DFT results

Br$_{2}$Mn (C2/m, No. 12), under 4.5 GPa by DFT (LDA) -> maximum atom-resolved spin moment 4.271 μB [experimental value: Br2Mn (CdI2 type, P-3m1) at ambient pressure: ordered moment 5 μB (for Mn)]
AsCu$_{2}$Ru$_{2}$Sb (P4mm, No. 99) by PET-OMat-S (machine-learned potential) -> formation energy per atom 0.0 eV/atom
NaSbSeTe (P3m1) by PET-OMat-S (machine-learned potential) (remark: doubtful: it relaxed to a cell whose proportions differ from the given one's by over 8%) -> formation energy per atom -0.4 eV/atom
CN$_{4}$Ti$_{4}$V (R3m, No. 160), -0.75% isotropic strain within the (0001) plane by SevenNet-l3i5 (machine-learned potential) -> atomic volume 9 Å³ per atom
HfPtS2Te2 (Pm) by rev-vdW-DF2 -> distance from sulfur to the closest atom in its first coordination shell 2.477 angstrom, longest S–neighbour distance in the first coordination sphere 2.615 angstrom
Cu$_{2}$NiSn (Cmcm, No. 63), -1% isotropic strain within the (001) plane by PET-OMat-S (machine-learned potential) -> strain energy 1.549 meV per atom, mean biaxial stress (tension positive) -1.861 GPa
SiGe (Imm2) by B3LYP -> calculated energy gap 1.7 eV [experimental value: Si0.5Ge0.5 (alloy, amorphous): optical gap 1.45 eV (film, hydrogenated a-Si,Ge:H, about 50 at.% Ge, glow discharge, Tauc plot)]
Mo$_{3}$P (I$\bar{4}$2m, No. 121), uniaxially strained by -0.8% along [100] by DFT-PBE -> density of states within about 0.4 eV of the Fermi energy 0.677 states/eV per atom
HfTiTe4 (P-3m1) by PBE+D3(BJ) -> atomic volume 27 Å³ per atom
Al$_{5}$CoNi$_{2}$Pt$_{2}$ (C2/m, No. 12), uniaxially strained by -1.6% along [010] by DFT-PBEsol -> calculated energy gap 0.0 eV
anti-CdI2-type OTi$_{2}$, under 2 GPa by DFT-PBE -> density of states within about 0.2 eV of the Fermi energy 0.361 states/eV per atom, ⟨v$_{F}$⟩ 3.792 10⁵ m/s
CoRh (Pm, No. 6) by DFT (r2SCAN) -> density of states within about 0.2 eV of the Fermi energy 1.073 states/eV per atom, spin polarization around the Fermi energy -39.49 %, maximum atom-resolved spin moment 2.073 μB
rhombohedral Sb (R$\bar{3}$m, No. 166) by PBEsol+D3(BJ) -> atomic volume 28 Å³ per atom [experimental value: volume 30.21 Å³/atom (299 K, diffraction)]
Co$_{8}$NbTaTi$_{2}$ (R3m, No. 160), uniaxially strained by +3% along [11$\bar{2}$0] by DFT-PBEsol -> c 22.68 angstrom, ρ$_{calc}$ 9.610 g/cc, mean distance to the closest neighbouring atom 2.427 angstrom, distance from cobalt to the closest atom in its first coordination shell 2.309 angstrom, longest Co–neighbour distance in the first coordination sphere 2.865 angstrom, ⟨ε$_{⊥}$⟩ -0.756 %
alpha-Al2O3 (R-3c), -3.6% biaxial strain in the (0001) plane by optB88-vdW -> effective mass of electrons 0.40 m_e
Hf3ZrO8 (C2/c) by RPBE (remark: doubtful: it includes the strain energy of another functional's geometry) -> formation energy per atom -3.3 eV/atom
AgAlPCl (R3m) by vdW-DF-cx (remark: without LO-TO splitting) -> ω$_{max}$(Γ) 398 cm-1
BePb$_{2}$SrTi (P4/nmm, No. 129), +1.5% isotropic strain within the (001) plane by DFT-PBEsol (remark: doubtful) -> magnetization M 0.2 μB per atom
Ta2RuN3 (P-6) by optB88-vdW -> atomic volume 12 Å³ per atom
wurtzite AlN (P6$_{3}$mc, No. 186), +1.2% isotropic strain within the (0001) plane by DFT (r2SCAN) -> ε(0) 8 [experimental value: unstrained AlN (2H, P63mc): static permittivity 8.5]
CuLiO (Cmme, No. 67) by DFT-PBEsol (remark: without LO-TO splitting) -> ω$_{max}$(Γ) 716 cm-1
CN$_{3}$Nb$_{2}$Ta$_{2}$ (Cm, No. 8), uniaxially strained by -1.5% along [100] by DFT-PBEsol -> density of states within about 0.2 eV of the Fermi energy 0.316 states/eV per atom
S$_{2}$Sn, two-dimensional crystal, uniaxial ε = +1% along the shortest lattice translation by PBEsol0 -> electron affinity (EA) 4.7 eV
GaZn$_{2}$ (I4/mmm, No. 139) by PBE+D3 -> atomic volume 15 Å³ per atom